Computed values

compound  space group  method  calculated max. energy gap near E$_{F}$ [eV]  calculated ε(lowest unoccupied) − ε(highest occupied) [eV]  measured
MgZn$_{3}$O$_{4}$  No. 65  RS-DDH  3.481  3.481  Mg0.25Zn0.75O (alloy, wurtzite, P63mc): band gap = 3.8 eV (film, 300 K, optical absorption)